DFT (PBEsol) run on C54 TiSi2 (space group Fddd), -0.8% biaxial strain in the (010) plane (remark: doubtful: it includes the strain energy of another functional's geometry) finished: E_strain = -2.575 meV atom⁻¹
SevenNet-l3i5+D3(BJ) (machine-learned potential) run on Sn3S5Se (space group P3m1) finished: B_0 = 35 GPa
DFT (PBEsol) run on Co2Si (space group P63/mmc), at 16 GPa finished: cell volume per atom = 10 Å³ per atom [experiment: Co2Si (Pnma) at ambient pressure: volume 10.89 Å³/atom (diffraction)]
DFT (PBE) run on ZrSi2O6 (space group C222) (remark: doubtful) finished: hole eff. mass (directional harmonic avg.) = 2.340 mₑ
r2SCAN meta-GGA run on monoclinic SnSiO4 (space group Pc), +2% biaxial strain in the (001) plane finished: cell volume per atom = 16 Å³ per atom
rev-vdW-DF2 run on trigonal WVS2Se2 (space group P3m1), +2.4% biaxial strain in the (0001) plane finished: relative change in the (0001) interplanar spacing = -1.037 %
PET-OMAD-S (machine-learned potential) run on LuInSn (space group Imma) finished: ΔH_f = -0.3 eV per atom
DFT (PBE) run on tetragonal BaSrZr2O6 (space group P4/mmm), +1.6% uniaxial strain along [100] (remark: doubtful) finished: hole eff. mass (directional harmonic avg.) = 1.265 mₑ
rVV10 run on trigonal cobaltic chloride (space group P3_212) (remark: doubtful: the cells may differ in a second way, such as a distortion that only some of them made, so their differences needn't come from the stated change) finished: calculated density = 3.311 g/cc, length of lattice vector c = 17.11 Å
GFN1-xTB (tight binding) run on monoclinic Ti3SiO8 (space group P2/m), -2.4% biaxial strain in the (001) plane finished: conduction-band effective mass = 1.46 mₑ
DFT (PBE) run on orthorhombic BST 50/50 (space group Pmm2) finished: cell volume per atom = 13 Å³ per atom
PET-MAD-S 1.6 (machine-learned potential) run on tetragonal CsTlF2 (space group P4/mmm) finished: minimum optical phonon frequency ω_min at the Γ point (imaginary modes negative) = -143.3 1/cm
r2SCAN meta-GGA run on orthorhombic PbMg2SeTe2 (space group Imm2) finished: a = 4.497 Å, lattice parameter b = 4.714 Å, length of lattice vector c = 20.01 Å, calculated density = 4.618 g/cc, average distance from each atom to its closest neighbor = 2.761 Å
DFT (PBE) run on trigonal InGaNAs (space group P3m1) finished: B_0 = 68 GPa
PET-OMat-S (machine-learned potential) run on GeBiGaTe4 (space group I-4m2) finished: minimum optical phonon frequency ω_min at the Γ point (imaginary modes negative) = -107.2 1/cm
DFT (PBEsol) run on orthorhombic CdZrNi2In (space group Cmmm), -0.5% uniaxial strain along [001] finished: mean density of states in a window of roughly ±0.2 eV centred on E_F = 0.594 states/eV per atom
r2SCAN meta-GGA run on cubic Mn2Co2OF6 (space group Fd-3m) finished: magnetic moment = 1.5 μ_B/atom
DFT (PBEsol) run on hexagonal lanthanum sesquioxide, -0.75% biaxial strain in the (10-10) plane (remark: without LO-TO splitting) finished: highest Γ-point phonon frequency = 442 1/cm [experiment: unstrained La2O3 (P-3m1): highest zone-centre phonon 408 cm⁻¹ (single crystal, Raman spectroscopy)]
DFT (PBEsol) run on monoclinic Sc3YAl2N6 (space group Cm) finished: hole eff. mass (directional harmonic avg.) = 0.645 mₑ
PW91 run on paraelectric SnPS3 (remark: doubtful: it includes the strain energy of another functional's geometry) finished: ΔH_f = -0.4 eV per atom
WC run on hexagonal CdZn2O3 (space group P6_3mc) (remark: doubtful: the gap is so narrow that the bands may be crossed or inverted) finished: computed E_g^dir = 0.078 eV
MACE-MPA-0 (machine-learned potential) run on monoclinic Al2PAs (space group Cm) finished: ΔH_f = -0.6 eV per atom
DFT (PBEsol) run on cubic CuNi4GaSe8 (space group F-43m), +0.75% biaxial strain in the (110) plane finished: computed energy gap = 0.0 eV
optB88-vdW run on hexagonal tantalum digermanide (space group P6_222), +3% uniaxial strain along [0001], other dimensions held (remark: doubtful) finished: E_strain = 15.97 meV atom⁻¹